## rock-salt barium telluride, uniaxial [001] strain of +0.75%
PBEsol results
remark: without LO-TO splitting
top zone-centre optical mode: 96 1/cm

## hexagonal tungsten carbide
PBE results
lowest optical phonon frequency at Γ (imaginary shown as negative): 579.1 1/cm

## Ca-Pb compound CaPb3 in Pm-3m, no. 221
PBEsol results
compression modulus: 44 GPa

## zinc-blende ZnSe, uniaxial [001] strain of -0.8%
RPBE+D3 results
calculated direct band gap: 1.400 eV
measured: ZnSe (F-43m): band gap = 2.7 eV (p-type)

## La-Zn compound LaZn5 in P6/mmm, no. 191
PBEsol results
ΔE_f: -0.3 eV atom⁻¹
measured: formation enthalpy = -188.4 kJ/mol (powder, 298 K, solution calorimetry in liquid tin)

## diamond (carbon), (001) biaxial strain, ε = -2%
GLLB-SC results
hole effective mass (harmonic mean over directions): 0.331 m_0
measured: unstrained C (diamond, Fd-3m): hole mass = 0.75 m_e (298 K)

## fcc Ca in Fm-3m
LDA results
⟨v_F⟩: 3.158 10⁵ m/s

## rock-salt CaTe in Fm-3m, -3% biaxial strain in the (111) plane, other dimensions held
GW (G0W0 from PBE) results
calculated direct band gap: 3.695 eV